Simulation summary

crystal & symmetry & case & measured & functional & remark & ionization potential [eV] \\
\hline
(100)-oriented orthorhombic In$_{2}$AlN$_{3}$ surface & Cmc2$_{1}$, #36 & 10.3 Å film & - & DFT-PBE & - & 5.2 \\
(001)-oriented orthorhombic Mg$_{2}$ZnO$_{3}$ surface & Immm, #71 & 18.2 Å film & - & hybrid DFT (HSE06) & - & 5.3 \\
4H-ZnS & P63mc & (11-20) surface, 5.8 Å film & ZnS (phase not stated): ionisation energy = 7.5 eV (photothreshold) & HSE06@PBE & - & 7.0 \\
(110)-oriented zinc-blende SiGe surface & F-43m, #216 & 11.9 Å film, hydrogen-capped & - & PBE0@PBE & - & 5.2 \\
(010)-oriented α-Bi$_{2}$O$_{3}$ surface & - & 16.2 Å film & - & rSCAN & - & 5.3 \\
monoclinic MoSSe & Pm, #6 & two-dimensional (2D) nanosheet, 1 layer & - & DFT (LDA) & doubtful & 6.1 \\
(11-20)-oriented rhombohedral InGa$_{2}$Al$_{2}$As$_{5}$ surface & R3m, #160 & 8.1 Å film & - & DFT-PBE & - & 5.1 \\
(010)-oriented orthorhombic LaSbO$_{4}$ surface & Pbcn, #60 & 12.9 Å film & - & DFT (r2SCAN) & - & 5.5 \\
Tl2O & R-3m & sheet, 2 layers & - & HSE03 & - & 5.0 \\
beta-Ga2O3 & C2/m & (100) surface, 6.0 Å film & - & PBEsol+D3(BJ) & - & 7.1 \\
3R-WS$_{2}$ & R3m, #160 & two-dimensional (2D) nanosheet, 1 layer & WS2 (R3m): ionisation energy = 5.74 eV (film, 1 layer) & r²SCAN+rVV10 & - & 5.9 \\
(010)-oriented monoclinic Ga$_{2}$S$_{3}$ surface & - & 12.6 Å film & - & PBE0@PBE & - & 7.5 \\
orthorhombic Sb$_{4}$S$_{3}$Se$_{3}$ & Pmn2$_{1}$, #31 & two-dimensional (2D) nanosheet, 1 layer & - & PBE+D3(BJ) & doubtful & 5.4 \\
WMoSe$_{2}$Te$_{2}$ & - & two-dimensional (2D) nanosheet & - & revPBE & doubtful & 5.3 \\
(010)-oriented orthorhombic GeSiO$_{4}$ surface & P2$_{1}$2$_{1}$2, #18 & 7.0 Å film & - & DFT-PBEsol & - & 7.2 \\
(110)-oriented α-Sn surface & - & 4.7 Å film, hydrogen-capped & - & r²SCAN+rVV10 & - & 5.1 \\
rhombohedral Bi$_{2}$Te$_{3}$ & R-3m, #166 & two-dimensional (2D) nanosheet, 1 layer & Bi2Te3 (R-3m): ionisation energy = 5.3 eV (photoemission threshold) & DFT (LDA) & - & 5.6 \\
(11-20)-oriented 3R-CuInO$_{2}$ surface & - & 6.7 Å film & - & vdW-DF-cx & - & 4.8 \\
Cd2SeS & Pmn21 & (100) surface, 6.4 Å film & - & RPBE & - & 5.6 \\
KMo3S3 & P63/m & (0001) surface, 4.4 Å film & - & hybrid DFT (HSE06) & - & 4.5 \\
(001)-oriented scheelite-type LuVO$_{4}$ surface & I4$_{1}$/a, #88 & 8.2 Å film & - & DFT-PBEsol & - & 7.4 \\
(001)-oriented monoclinic LiScTe$_{4}$ surface & P2$_{1}$/c, #14 & 10.4 Å film & - & DFT-PBEsol & - & 5.0 \\
(110)-oriented 3C-GaP surface & - & 7.7 Å film & ionisation energy = 5.95 eV ((110) face) & RPBE & - & 5.4 \\
KCuS2 & Cmcm & (100) surface, 10.8 Å film & - & PBEsol+D3(BJ) & - & 4.5 \\
(001)-oriented alpha-cristobalite SiO$_{2}$ surface & P4$_{3}$2$_{1}$2, #96 & 8.8 Å film & SiO2 (amorphous): ionisation energy = 9.4 eV & DFT-PBE & - & 8.1 \\
Ga5AlN6 & P31m & (10-10) surface, 9.5 Å film & - & HSE06@PBE & - & 6.7 \\
Sb$_{2}$Se$_{3}$ & - & two-dimensional (2D) nanosheet & - & DFT-PBE & - & 5.5 \\
(110)-oriented zinc-blende GaAs surface & F-43m, #216 & 16.3 Å film & ionisation energy = 5.47 eV ((110) face) & HSE06@PBE & - & 5.3 \\
(11-20)-oriented trigonal InGaPSb surface & P3m1, #156 & 8.4 Å film & - & DFT-PBEsol & - & 4.9 \\
(001)-oriented tetragonal LiAlSi surface & P4/nmm, #129 & 6.6 Å film & - & r²SCAN+D3(BJ) & - & 3.2 \\
(11-20)-oriented trigonal HgZnBiBr surface & P3m1, #156 & 4.7 Å film & - & PBE+D3(BJ) & - & 5.1 \\
(110)-oriented chalcopyrite MgSnAs$_{2}$ surface & - & 4.3 Å film & - & revPBE+D3(BJ) & - & 5.3 \\